- CsKNaAs (P-3m1), fixed CsKNaP cell: DFT-PBEsol polycrystalline shear modulus in the Voigt-Reuss-Hill approximation 9.75 GPa, polycrystalline Young's modulus (Hill) 24.21 GPa, elastic modulus C11 39.04 GPa, elastic modulus C12 13.53 GPa, elastic modulus C13 10.72 GPa
- BaIrRhO6 (P-31c): MACE-MPA-0 (machine-learned potential) formation enthalpy -1.4 eV/atom
- C8H18N2Te4 (C2/m), biaxial ε_∥ = +1.5%, (100) plane: HSE12 electron band mass 1.14 mₑ
- GaSeO (P1): MACE-MPA-0 (machine-learned potential) (remark: doubtful) volume 17 Å^3/atom
- In5H9 (I4mm): optB88-vdW computed VBM–CBM gap 0.0 eV
- HfSnS2Te2 (P-3m1), biaxial ε_∥ = -2%, (0001) plane: r2SCAN+D3(BJ) (remark: doubtful) ΔE vs. the undeformed cell 8.784 meV atom⁻¹
- MgInGaSiO6 (R3): hybrid DFT (HSE06) computed lowest direct bandgap 4.877 eV, directionally averaged hole effective mass (harmonic mean) 1.667 mₑ
- C7H4BrNO (P2_1), 2 GPa: r2SCAN+D3(BJ)-ATM volume 10 Å^3/atom; vs measured: C7H4BrNO (P21) at ambient pressure: volume = 11.71 Å³/atom (100 K, diffraction)
- MgNb2O6 (P-31m): hybrid DFT (HSE06) electron band mass 1.69 mₑ
- La2Zn3In5 (C2): optB88-vdW computed VBM–CBM gap 0.0 eV
- Mg2AgAlTe4 (I-42m), -1.5% biaxial strain in the (100) plane: DFT-PBEsol volume 31 Å^3/atom
- Pd3Ni2 (C2/c), ↑↓↑↓ spin stacking of (001) planes: hybrid DFT (HSE06) total magnetic moment per atom 0.0 μ_B/atom
- AlIn (Fdd2): DFT-PBEsol N(E) within ~0.4 eV of E_F 0.459 states/eV per atom, energy per atom referenced to the Pmma atomic arrangement -11.89 meV atom⁻¹
- Pt5Se8Te2 (P3m1): HSE12 N(E) within ~0.4 eV of E_F 0.170 states/eV per atom
- Ni3GeTe2 (P6_3/mmc): rev-vdW-DF2 N(E) within ~0.4 eV of E_F 0.595 states/eV per atom
- LuCl3 (P63/m), on the lattice of LuBr3: rev-vdW-DF2 computed VBM–CBM gap 4.0 eV